DFT results

rock-salt chromium nitride; r²SCAN+D3; bulk modulus 274 GPa; vs expt.: bulk modulus 257 GPa (powder, 300 K, synchrotron X-ray diffraction in a large-volume press)
brucite (magnesium hydroxide); optB86b-vdW; bulk modulus 52 GPa; vs expt.: bulk modulus 40 GPa (brucite, 298 K)
hcp Sc (space group P63/mmc); RPBE; bulk modulus 51 GPa; vs expt.: bulk modulus 54.6 GPa (298 K)
cubic Eu (europium) (space group #229); AM05; bulk modulus 16 GPa; vs expt.: Eu (bcc, Im-3m): bulk modulus 8.3 GPa (300 K)
AlB2-type zirconium diboride; MS2; bulk modulus 249 GPa; vs expt.: bulk modulus 215 GPa (AlB2 type)
TiOCl (space group Pmmn); r²SCAN0, Reuss's bound, as under hydrostatic pressure; bulk modulus 13 GPa; vs expt.: bulk modulus 31 GPa (orthorhombic layered oxyhalide, ambient-pressure phase, 300 K, synchrotron x-ray powder diffraction)
LiN3 (space group C2/m); r²SCAN+D3, Reuss's bound, as under hydrostatic pressure; bulk modulus 37 GPa; vs expt.: bulk modulus 19.1 GPa (equation of state)
eitelite Na2Mg(CO3)2; r²SCAN+rVV10; bulk modulus 81 GPa; vs expt.: bulk modulus 68.6 GPa (single crystal, synchrotron single-crystal XRD in a diamond-anvil cell)
α-arsenic telluride; PBE+D3; bulk modulus 34 GPa; vs expt.: bulk modulus 24 GPa (powder, high-pressure X-ray diffraction)
tetragonal HoPO4 (holmium phosphate) (space group #141); PBE; bulk modulus 138 GPa; vs expt.: bulk modulus 152 GPa (zircon, single crystal, 300 K, high-pressure single-crystal XRD)
orthorhombic Be4Si2O7(OH)2 (space group #36); r²SCAN+rVV10, Reuss's bound, as under hydrostatic pressure; bulk modulus 73 GPa; vs expt.: bulk modulus 70 GPa (bertrandite, single crystal, isothermal, static compression)
calcium magnesium metasilicate diopside; revPBE, Reuss's bound, as under hydrostatic pressure; bulk modulus 82 GPa; vs expt.: bulk modulus 116.4 GPa (ultrasonic interferometry)